Simulation summary

CuAgFeO$_4$ in C2/c, #15, silver-site sodium, substitution level 1/4
functional: PBEsol
a: 7.934 Å
b: 9.679 Å
cell parameter along the c axis: 5.600 Å
doped-site bond distance d$_{avg}$, averaged over the 4 nearest neighbours: 2.170 Å
per-atom volume change ΔV/V$_0$: -0.124 %

Al$_2$Ba$_3$GeSi, (100) film, ~11 Å thick, indexed on the ordered crystal's axes
functional: PBEsol
a: 5.016 Å
b: 19.87 Å
average nearest-neighbor distance ⟨d$_{NN}$⟩: 2.902 Å
geometric thickness (center to center of the outermost atoms): 9.233 Å

Bi$_2$ZnBa$_2$ in Cmc2$_1$, #36
functional: r2SCAN
a: 4.912 Å
b: 18.38 Å
cell parameter along the c axis: 8.553 Å

Al$_5$InAs$_6$ in P$\bar{4}$m2, #115, aluminum-site germanium (site 2 of 3), 10% Ge doping
functional: r2SCAN
a: 4.084 Å
cell parameter along the c axis: 17.24 Å
doped-site bond distance d$_{avg}$, averaged over the 4 nearest neighbours: 2.542 Å
per-atom volume change ΔV/V$_0$: 1.039 %

InY$_2$N in R$\bar{3}$m, #166
functional: r2SCAN
a: 3.534 Å
cell parameter along the c axis: 23.46 Å

Ga$_2$AgLiS$_4$ in I$\bar{4}$2m, #121
functional: r2SCAN
a: 5.270 Å
cell parameter along the c axis: 11.84 Å

stannite HgCu$_2$SiTe$_4$, copper-site silver, substitution level 1/8
functional: r2SCAN
a: 6.185 Å
cell parameter along the c axis: 11.89 Å
doped-site bond distance d$_{avg}$, averaged over the 4 nearest neighbours: 2.740 Å
per-atom volume change ΔV/V$_0$: 1.507 %

AlAu$_2$Pd$_3$ in Cmmm, #65
functional: r2SCAN
a: 4.172 Å
b: 12.54 Å
cell parameter along the c axis: 7.120 Å
mass density: 13.20 g/cm3
average nearest-neighbor distance ⟨d$_{NN}$⟩: 2.667 Å
shortest interatomic distance: 2.612 Å

cadmium germanium phosphide chalcopyrite, phosphorus-site selenium, substitution level 1/16
functional: r2SCAN
a: 5.772 Å
cell parameter along the c axis: 10.95 Å
doped-site bond distance d$_{avg}$, averaged over the 4 nearest neighbours: 2.623 Å
per-atom volume change ΔV/V$_0$: 1.545 %

Ba6PtSb2 in P31m, Pb substituting for Sb, 1 in 6
functional: r2SCAN
a: 9.139 Å
cell parameter along the c axis: 4.994 Å
doped-site bond distance d$_{avg}$, averaged over the 9 nearest neighbours: 3.653 Å
per-atom volume change ΔV/V$_0$: 0.515 %

PdRuO$_4$ in Cmmm, #65
functional: r2SCAN
a: 6.339 Å
b: 6.388 Å
cell parameter along the c axis: 3.154 Å
mass density: 7.059 g/cm3
average nearest-neighbor distance ⟨d$_{NN}$⟩: 1.933 Å
shortest interatomic distance: 1.880 Å

Tl$_2$CaO$_4$ in Cmcm, #63
functional: HSE06
a: 3.326 Å
b: 11.03 Å
cell parameter along the c axis: 10.48 Å
observed: a = 3.325, b = 11.022, c = 10.479 Å (diffraction, on the paper's own axes)

SnSi$_2$ in Pm, #6, tin-site bismuth (site 3 of 4), substitution level 1/8
functional: r2SCAN
a: 7.195 Å
b: 4.134 Å
cell parameter along the c axis: 9.992 Å
doped-site bond distance d$_{avg}$, averaged over the 4 nearest neighbours: 2.755 Å
per-atom volume change ΔV/V$_0$: 0.907 %

chalcopyrite CdSnP2 in I-42d, Re substituting for Cd, 1 in 10
functional: r2SCAN
a: 5.892 Å
cell parameter along the c axis: 11.67 Å
doped-site bond distance d$_{avg}$, averaged over the 4 nearest neighbours: 2.285 Å
per-atom volume change ΔV/V$_0$: -0.761 %

Nb$_2$ZrHfSi$_2$ in I4mm, #107, silicon-site bismuth (next to 4 Hf, 4 Nb and 1 Zr), substitution level 1/10
functional: r2SCAN
a: 3.852 Å
cell parameter along the c axis: 14.82 Å
doped-site bond distance d$_{avg}$, averaged over the 9 nearest neighbours: 2.910 Å
per-atom volume change ΔV/V$_0$: 2.299 %

CoNiCuAl in F-43m
functional: r2SCAN
a: 5.628 Å

In5Al3PSb7 in Pm, Sn substituting for Sb (site 4 of 7), 1 in 14
functional: r2SCAN
a: 7.717 Å
b: 4.461 Å
cell parameter along the c axis: 14.92 Å
doped-site bond distance d$_{avg}$, averaged over the 4 nearest neighbours: 2.711 Å
per-atom volume change ΔV/V$_0$: -0.020 %

Hf8CN4 in R-3m, As substituting for N (site 2 of 2), 1 in 8
functional: r2SCAN
a: 6.520 Å
cell parameter along the c axis: 15.94 Å
doped-site bond distance d$_{avg}$, averaged over the 6 nearest neighbours: 2.474 Å
per-atom volume change ΔV/V$_0$: 4.493 %

CuAu$_3$ in Pm$\bar{3}$m, #221, copper-site palladium, substitution level 1/8
functional: r2SCAN
a: 4.019 Å
doped-site bond distance d$_{avg}$, averaged over the 12 nearest neighbours: 2.871 Å
per-atom volume change ΔV/V$_0$: 0.550 %

NaH2I in P21/m, Br substituting for I, 1 in 8
functional: r2SCAN+D3(BJ)
a: 4.375 Å
b: 4.405 Å
cell parameter along the c axis: 9.377 Å
doped-site bond distance d$_{avg}$, averaged over the 5 nearest neighbours: 2.966 Å
per-atom volume change ΔV/V$_0$: -2.102 %

InPd$_2$RhSc$_4$ in R$\bar{3}$m, #166, palladium-site zinc, substitution level 1/8
functional: r2SCAN
a: 4.733 Å
cell parameter along the c axis: 23.13 Å
doped-site bond distance d$_{avg}$, averaged over the 14 nearest neighbours: 3.096 Å
per-atom volume change ΔV/V$_0$: 0.140 %

Ba3Ti2O6 in I4/mmm
functional: r2SCAN
a: 3.987 Å
cell parameter along the c axis: 21.72 Å

lead(II) sulfide in P6$_3$/mmc, #194, lead-site bismuth, substitution level 1/18
functional: r2SCAN
a: 4.121 Å
cell parameter along the c axis: 7.346 Å
doped-site bond distance d$_{avg}$, averaged over the 6 nearest neighbours: 2.872 Å
per-atom volume change ΔV/V$_0$: 0.058 %

GaZnSr in Imm2, #44
functional: r2SCAN
a: 4.628 Å
b: 7.665 Å
cell parameter along the c axis: 7.958 Å

Hf4PtSe6Te4 in P3m1, P substituting for Te (site 4 of 4), 25% P
functional: r2SCAN+D3(BJ)
a: 3.810 Å
cell parameter along the c axis: 30.55 Å
doped-site bond distance d$_{avg}$, averaged over the 3 nearest neighbours: 2.579 Å
per-atom volume change ΔV/V$_0$: -4.315 %

GaIn$_3$Te$_3$Se in Cm, #8, tellurium-site iodine (site 2 of 2), 16.7% I doping
functional: r2SCAN
a: 7.000 Å
b: 12.27 Å
cell parameter along the c axis: 6.968 Å
doped-site bond distance d$_{avg}$, averaged over the 2 nearest neighbours: 3.168 Å
per-atom volume change ΔV/V$_0$: 2.185 %

VFeIrPt in Pmmm, Os substituting for Fe, 1 in 8
functional: r2SCAN
remark: doubtful
a: 3.727 Å
b: 3.822 Å
cell parameter along the c axis: 3.880 Å
doped-site bond distance d$_{avg}$, averaged over the 12 nearest neighbours: 2.695 Å
per-atom volume change ΔV/V$_0$: 0.460 %

SnFe$_3$Ta$_2$ in P6$_3$/mmc, #194
functional: r2SCAN
a: 4.961 Å
cell parameter along the c axis: 8.362 Å

Ni$_2$PdSc$_3$ in P4/mmm, #123, nickel-site cobalt, substitution level 1/8
functional: r2SCAN
a: 3.182 Å
cell parameter along the c axis: 9.647 Å
doped-site bond distance d$_{avg}$, averaged over the 8 nearest neighbours: 2.725 Å
per-atom volume change ΔV/V$_0$: -0.370 %

Mo2IrRh in Pmm2
functional: r2SCAN
a: 2.747 Å
b: 4.419 Å
cell parameter along the c axis: 4.814 Å

pyrochlore Ir$_2$La$_2$O$_7$, oxygen-site sulfur (next to 4 La), substitution level 1/28
functional: r2SCAN
a: 10.60 Å
doped-site bond distance d$_{avg}$, averaged over the 4 nearest neighbours: 2.594 Å
per-atom volume change ΔV/V$_0$: 3.153 %

Y2Ni4CuP3 in P-4m2
functional: r2SCAN
a: 3.908 Å
cell parameter along the c axis: 9.232 Å